Computed values

Within HSE06@PBE, Ge3Si3N8 (C2, No. 5) (+2.4% uniaxial strain along [001]) is found to have a computed band gap of 4.7 eV.

Within LDA, ReAg2Cl6 (R-3) (remark: not the ground state) is found to have a computed band gap of 0.2 eV.

Sc3GaO6 (scandium gallium oxide) (R3, No. 146) was studied in PBE, where its mass per unit volume equals 4.367 g/cm³, its average nearest-neighbor distance equals 2.024 angstrom, its cell length a equals 5.287 angstrom, its unit-cell parameter c equals 14.16 angstrom and its average nearest-neighbor distance at the 6-coordinate Sc site equals 2.137 angstrom.

NaLiLa2Se4 (sodium lithium lanthanum selenide) (P4/mmm, No. 123) was studied in PBE, where its compression modulus equals 50 GPa.

Within PBEsol, half-Heusler TiNiSi (+1.6% uniaxial strain along [111]) is found to have a volume of 14 Å3/atom. When unstrained TiNiSi (Pnma) is measured, the volume is 13.19 Å³/atom (diffraction).

Sr2Br3I (P-6m2, No. 187) was studied in LDA, where its E_f equals -2.1 eV per atom.

Within MACE-MPA-0 (machine-learned potential), a 2D form of iron(II) selenide (+1.5% biaxial strain in its plane) (remark: without LO-TO splitting) is found to have a highest Γ-point phonon frequency of 272 cm⁻¹.

Within SCAN, KCu4S3 (P4/mmm) is found to have a volume of 17 Å3/atom.

Within PBEsol, tellurium (Pbam, No. 55) (at 4 GPa) is found to have a volume of 29 Å3/atom. Experiment gives Te (P3221) at ambient pressure a volume of 33.77 Å³/atom (diffraction).

Within PBE, AgNiCu2Al4 (Pmmm) (+3% biaxial strain in the (001) plane) is found to have a volume of 14 Å3/atom.

Gd3Sc8Ru4 (Fm-3m) was studied in PBE+U, where its E_f equals -0.3 eV per atom.

Within optB88-vdW, Ca4PBiO (I4mm, No. 107) (+1% biaxial strain in the (100) plane) is found to have an energy relative to the unstrained structure of 1.602 meV per atom and a ⟨σ∥⟩ (tension positive) of 1.067 GPa.

Within PBE, Sn2FeTaO6 (P4/mmm) (remark: not the ground state) is found to have an electronic density of states near the Fermi level (within about 0.2 eV) of 0.299 states/eV per atom, a spin polarization near EF of -47.62 % and a highest spin magnetic moment among all atomic sites of 3.409 μB.

antimony(III) telluride (R-3m, No. 166) (at 4.5 GPa) was studied in PBE+D3(BJ), where its Voigt–Reuss–Hill shear modulus equals 35.26 GPa, its E_VRH equals 89.83 GPa, its single-crystal elastic constant C11 equals 108.5 GPa, its single-crystal elastic constant C12 equals 30.96 GPa, its single-crystal elastic constant C13 equals 55.03 GPa and its single-crystal elastic constant C33 equals 97.73 GPa. As measured, Sb2Te3 (R-3m) at ambient pressure has a shear modulus of 18 GPa (polycrystal, 300 K, resonant ultrasound) and a Young's modulus of 45 GPa (polycrystal, 300 K, resonant ultrasound).

Within PBE, the Al-Nb-Ru compound Al2NbRu3 (P4/mmm, No. 123) is found to have a computed band gap of 0.0 eV.

Within PBE, CuNi4FeS8 (copper nickel iron sulfide) (F-43m, No. 216) (-1% uniaxial strain along [111]) is found to have an electronic density of states near the Fermi level (within about 0.4 eV) of 0.570 states/eV per atom.

lonsdaleite silicon (-0.5% uniaxial strain along [1-100]) was studied in SCC-DFTB (tight binding), where its lowest optical phonon frequency at Γ (imaginary shown as negative) equals 125.2 cm⁻¹.

Within rev-vdW-DF2, MoW3S6Se2 (Cm, No. 8) (+0.8% uniaxial strain along [001]) (remark: doubtful) is found to have an electron effective mass of 0.54 m_e.

SnCO4 (C2/m, No. 12) was studied in PBE, where its electron effective mass equals 0.51 m_e.

Within LDA, the Ta-W-Mo compound TaWMo (Fmm2, No. 42) (-1.6% biaxial strain in the (001) plane) is found to have a volume of 16 Å3/atom.

stannic oxide (P4_12_12, No. 92) (at 6 GPa) was studied in PBE, where its computed band gap equals 1.0 eV. Experiment gives SnO2 (P42/mnm) a band gap of 3.6 eV (n-type).

Within SevenNet-0+D3(BJ) (machine-learned potential), Ca3Ga2O5Cl2 (I4/mmm, No. 139) (-1% uniaxial strain along [110]) is found to have a volume of 14 Å3/atom.

Within PBEsol, Cu2PbZrS4 (copper lead zirconium sulfide) (Pm, No. 6) (remark: doubtful: the gap is so narrow that the bands may be inverted) is found to have an electron effective mass of 0.92 m_e.

Within rev-vdW-DF2, Cu2Ge2Se3Te (Pm, No. 6) is found to have a mass per unit volume of 6.492 g/cm³, an average nearest-neighbor distance of 2.584 angstrom, a cell length a of 3.886 angstrom, a unit cell dimension b of 3.850 angstrom, a unit-cell parameter c of 10.89 angstrom and an interaxial angle β in the conventional cell of 90.34 degrees.

Within PBE+D3(BJ), Zr5S9Se (P3m1, No. 156) is found to have a mass per unit volume of 4.135 g/cm³, an average nearest-neighbor distance of 2.565 angstrom, a cell length a of 3.645 angstrom, a unit-cell parameter c of 28.75 angstrom and an average nearest-neighbor distance at the 6-coordinate Zr site of 2.570 angstrom.

Within PBEsol, CdZnNb2S7 (cadmium zinc niobium sulfide) (C2, No. 5) is found to have a hole effective mass (harmonic mean over directions) of 0.491 m_e.

Within PBE, In3GaN4 (indium gallium nitride) (Pm, No. 6) (-1% biaxial strain in the (001) plane) is found to have a longest Ga bond length in the first coordination shell of 2.046 angstrom and an ε⊥ (normal to the (001) plane) of 0.801 %.

Within PBE, TaSi2C3 (P3m1, No. 156) (+1% biaxial strain in the (11-20) plane) is found to have a cell length a of 3.193 angstrom, a unit-cell parameter c of 16.39 angstrom, a mass per unit volume of 6.313 g/cm³, an average nearest-neighbor distance of 1.951 angstrom, a shortest bond length from Si to its first coordination sphere of 1.917 angstrom and a longest Si bond length in the first coordination shell of 1.976 angstrom.

the Gd-Ag-Pb compound GdAgPb (P6_3/mmc, No. 194) was studied in PBE, where its volume equals 26 Å3/atom.

MgHg3S2Se2 (Amm2, No. 38) was studied in PBEsol, where its mass per unit volume equals 6.648 g/cm³, its average nearest-neighbor distance equals 2.541 angstrom, its cell length a equals 4.233 angstrom, its unit cell dimension b equals 8.422 angstrom, its unit-cell parameter c equals 11.88 angstrom and its average nearest-neighbor distance at the 4-coordinate Hg site equals 2.600 angstrom.

Within revTPSS, nickel ditelluride (P6_3/mmc, No. 194) is found to have an electronic density of states near the Fermi level (within about 0.2 eV) of 0.499 states/eV per atom.

Nd2Co2Pt6As (neodymium cobalt platinum arsenide) (Amm2, No. 38) was studied in PBE, where its volume equals 18 Å3/atom.